Calculated properties

D022 TaAl3 / DFT (LDA) (remark: doubtful: differences from other cells or methods may come from unequal k-meshes, smearings or other settings; without LO-TO splitting) / highest optical phonon frequency at Γ: 363 cm⁻¹
AsSbSTe2 [R3m, no. 160] / PBE+D3(BJ) (remark: without LO-TO splitting) / highest optical phonon frequency at Γ: 214 cm⁻¹
Rb2AuCuO2 [C2/m, no. 12], lattice parameters set to Cs2AuCuO2 values / DFT (PBEsol) (remark: without LO-TO splitting) / highest optical phonon frequency at Γ: 596 cm⁻¹
AlInO3 [R3c, no. 161] / MACE-MPA-0 (machine-learned potential) (remark: without LO-TO splitting) / highest optical phonon frequency at Γ: 650 cm⁻¹
BaSiN2 [R3m, no. 160] / PBE+D3(BJ) (remark: without LO-TO splitting) / highest optical phonon frequency at Γ: 1026 cm⁻¹
BaCaTiSnO6 [I-4] / SevenNet-0 (machine-learned potential) (remark: without LO-TO splitting) / highest optical phonon frequency at Γ: 747 cm⁻¹
TiNF [F-43m], on the lattice of HfNF / DFT (PBEsol) (remark: without LO-TO splitting) / highest optical phonon frequency at Γ: 422 cm⁻¹
Zn2Cl3Br [P3m1, no. 156] / PET-OMat-S+D3(BJ) (machine-learned potential) (remark: without LO-TO splitting) / highest optical phonon frequency at Γ: 268 cm⁻¹
Mo2SSe2Te [P3m1, no. 156] / MACE-MPA-0+D3(BJ) (machine-learned potential) (remark: without LO-TO splitting) / highest optical phonon frequency at Γ: 389 cm⁻¹
LiInO2 [R-3m, no. 166], under uniaxial strain of +0.75% in the [0001] direction / PET-OMAD-S (machine-learned potential) (remark: without LO-TO splitting) / highest optical phonon frequency at Γ: 470 cm⁻¹
Y3InC [Pm-3m, no. 221], ε_biax = +2.4% in the (110) plane, all other strains zero / PET-OMat-S (machine-learned potential) (remark: without LO-TO splitting) / highest optical phonon frequency at Γ: 307 cm⁻¹
Mn2RuPtAs2 [Pmn21, no. 31] / MACE-MPA-0 (machine-learned potential) (remark: without LO-TO splitting) / highest optical phonon frequency at Γ: 256 cm⁻¹
orthorhombic SiSe2 [Ibam, no. 72] / PBE+D3(BJ) (remark: without LO-TO splitting) / highest optical phonon frequency at Γ: 492 cm⁻¹; vs measured: highest zone-centre phonon 515 cm⁻¹ (bulk chain structure of edge-sharing tetrahedra, Raman)
MoS2, free-standing 2D crystal, uniaxially strained by +3% along a shortest lattice vector / DFT (PBEsol) (remark: without LO-TO splitting) / highest optical phonon frequency at Γ: 467 cm⁻¹
orthorhombic InS, +4.5% [100]/[001] shear strain / DFT (PBEsol) (remark: without LO-TO splitting) / highest optical phonon frequency at Γ: 317 cm⁻¹; vs measured: unstrained InS (Pnnm): highest zone-centre phonon 317.6 cm⁻¹ (single crystal, 300 K, Raman scattering)
W5Mo3 [R32, no. 155] / PET-OMat-S (machine-learned potential) (remark: without LO-TO splitting) / highest optical phonon frequency at Γ: 257 cm⁻¹
MoAl2 [P4/mmm, no. 123], under biaxial strain of -0.75% in the (001) plane / DFT (r2SCAN) (remark: without LO-TO splitting) / highest optical phonon frequency at Γ: 390 cm⁻¹
Cu3Au-type TiPt3, under biaxial strain of +1.2% in the (001) plane / MEAM (force field) (remark: without LO-TO splitting) / highest optical phonon frequency at Γ: 303 cm⁻¹
TiSiO4 [Cmmm, no. 65], under biaxial strain of -0.8% in the (010) plane / PET-OMat-S (machine-learned potential) (remark: without LO-TO splitting) / highest optical phonon frequency at Γ: 843 cm⁻¹
MoW2S6, sheet / Stillinger-Weber (force field) (remark: without LO-TO splitting) / highest optical phonon frequency at Γ: 495 cm⁻¹
1T-PtS2 [P-3m1, no. 164], lattice parameters set to PtSe2 values / optB88-vdW (remark: without LO-TO splitting) / highest optical phonon frequency at Γ: 300 cm⁻¹; vs measured: PtS2 (P-3m1): highest zone-centre phonon 343 cm⁻¹ (film, Raman)
Hf2Zr3N5 [R-3m, no. 166] / PET-MAD-S 1.6 (machine-learned potential) (remark: without LO-TO splitting) / highest optical phonon frequency at Γ: 506 cm⁻¹
GeSb2S2Te2 [R3m, no. 160], under biaxial strain of +1% in the (0001) plane / rVV10 (remark: without LO-TO splitting) / highest optical phonon frequency at Γ: 218 cm⁻¹
B2 PdAl / DFT (PBEsol) (remark: without LO-TO splitting) / highest optical phonon frequency at Γ: 238 cm⁻¹